BaY₂S₄ (space group #62) by evGW0 from r2SCAN -> least direct gap by evGW0 3.49 eV
CdSnP₂ chalcopyrite by evGW0 from r2SCAN -> least direct gap by evGW0 1.17 eV; vs expt.: band gap 1.17 eV